Simulation summary

## NiBiIn4 (P4/mmm, no. 123)
r2SCAN+rVV10 results
V/N: 25 A^3/atom

## ZnGa2SeSTe2 (P1), -3% biaxial strain in the (100) plane, other dimensions held
PBEsol results
static dielectric constant ε0: 12

## Ca2HgF6 (Immm, no. 71)
LDA results
remark: doubtful: it includes the strain energy of another functional's geometry
enthalpy of formation: -3.3 eV/atom

## LaCu2AsP (I4mm, no. 107)
r2SCAN results
enthalpy of formation: -0.8 eV/atom

## ordered Ga0.5Al0.5BP2 (Pm, no. 6)
PBE0 results
V/N: 16 A^3/atom

## ordered Ga0.5Al0.5P0.75As0.25 (P3m1, no. 156)
GFN1-xTB (tight binding) results
remark: without LO-TO splitting
top zone-centre optical mode: 389 cm⁻¹

## Al4N3As (P3m1, no. 156), at 3 GPa
HSE06 results
V/N: 13 A^3/atom

## ordered Ba1.5Sr0.5N2Cl (P1, no. 1)
r2SCAN results
V/N: 23 A^3/atom

## Ag8Al (I4/mmm, no. 139), ε_biax = -1.5% in the (110) plane
PBEsol results
remark: without LO-TO splitting
top zone-centre optical mode: 210 cm⁻¹

## CsLiSnBr4Cl2 (C2, no. 5), ε_biax = -2% in the (001) plane
PET-MAD-S 1.6 (machine-learned potential) results
E_strained − E_unstrained: 2.360 meV per atom
⟨σ∥⟩ (tension positive): -0.555 GPa

## Hg6S5Se (C222, no. 21)
r2SCAN results
V/N: 27 A^3/atom

## Ta2AlC (R-3m, no. 166)
PET-MAD-S 1.6 (machine-learned potential) results
remark: without LO-TO splitting
top zone-centre optical mode: 639 cm⁻¹

## MgAgSb (F-43m)
LDA results
calculated bandgap energy: 0.0 eV
lab value: MgAgSb (I-4c2): band gap 0.16 eV (estimate from experiment)

## ordered ZnGa0.5Al0.5 (C2/m, no. 12), at 16 GPa
PBEsol results
remark: without LO-TO splitting
top zone-centre optical mode: 335 cm⁻¹

## MgS (R3m, no. 160)
r2SCAN results
lowest zone-centre optic mode frequency (negative when imaginary): 79.39 cm⁻¹
average high-frequency dielectric constant: 3.759
n_avg (long-wavelength limit, mean over directions): 1.939
refractive index difference ne − no: 0.014
lab value: MgS (Fm-3m): refractive index 2.271 (at 589 nm, 298 K); MgS (rock-salt, Fm-3m): electronic permittivity 5.11

## Rb2SiSe3 (P-1, no. 2)
MACE-MPA-0 (machine-learned potential) results
remark: doubtful
enthalpy of formation: -1.0 eV/atom